Simulation summary

formula, space group, system, experiment, functional, remark, result
Cu2VS4 (copper vanadium sulfide), "P-42m, #111", "(001) biaxial strain, ε = +1.6%", -, rVV10, -, "near-Fermi-level density of states (DOS, window half-width ≈ 0.2 eV) 0.809 states/eV per atom; elastic strain energy 3.407 meV atom⁻¹; mean in-plane stress σ∥ (positive = tensile) 1.517 GPa"
ZrNiB4 (zirconium nickel boride), "Cmmm, #65", -, -, LDA, -, "near-Fermi-level density of states (DOS, window half-width ≈ 0.4 eV) 0.302 states/eV per atom"
AlInPSb, "Pmm2, #25", -, -, r²SCAN, -, cell volume per atom 27 Å3/atom
Pd-In compound Pd3In2, "P-3m1, #164", -, -, MACE-MPA-0 (machine-learned potential), -, formation energy -0.4 eV atom⁻¹
Y3ScS4, Pm-3m, -, -, r²SCAN, -, bulk modulus 101 GPa
EuGe2-type BaSi2, -, -, -, HSE06, -, "near-Fermi-level density of states (DOS, window half-width ≈ 0.2 eV) 0.184 states/eV per atom; average vF 6.833 10⁵ m/s"
Y3GaSe2, Immm, -2% biaxial strain in the (001) plane, -, HSE03, -, "near-Fermi-level density of states (DOS, window half-width ≈ 0.2 eV) 0.168 states/eV per atom; elastic strain energy 8.818 meV atom⁻¹; mean in-plane stress σ∥ (positive = tensile) -2.954 GPa"
ordered ZrSe1.5Te0.5, "P3m1, #156", -, -, rev-vdW-DF2, without LO-TO splitting, maximum zone-center phonon frequency (no LO-TO splitting) 250 cm⁻¹
HgZnSe2, P63mc, -, -, r²SCAN, -, "lowest zone-centre optic mode frequency (negative when imaginary) 21.47 cm⁻¹; κl,avg (300 K) 1.482 W/mK; lattice thermal conductivity κ⊥ (normal to c) at 300 K 1.721 W/mK; orientation-averaged phonon thermal conductivity at 300 K for isotopically pure material 1.498 W/mK"
Ti3Pt3Ge2Pb, "I-4m2, #119", -, -, PBEsol, -, Debye temperature derived from elastic moduli 291.3 K
ordered Ga0.2Al0.8N, "I4/m, #87", under uniaxial strain of +1.5% in the [001] direction, -, r²SCAN, without LO-TO splitting, maximum zone-center phonon frequency (no LO-TO splitting) 724 cm⁻¹
In-Al compound In2Al, "P4/mmm, #123", -, -, SOGGA, doubtful, average vF 10.11 10⁵ m/s
cubic SnTe, -, under uniaxial strain of +1% in the [110] direction, unstrained SnTe (Fm-3m): volume 31.55 Å³/atom (diffraction), PET-MAD-S 1.6 (machine-learned potential), -, cell volume per atom 33 Å3/atom
ordered Ca0.8Sr0.2O, "I4/m, #87", -, -, PBEsol, -, bulk modulus 110 GPa
HfZr4TaN6, P3m1, -, -, r²SCAN, -, formation energy -1.8 eV atom⁻¹
Ti3Sn, Pm-3m, -, -, WC, -, "near-Fermi-level density of states (DOS, window half-width ≈ 0.4 eV) 1.516 states/eV per atom"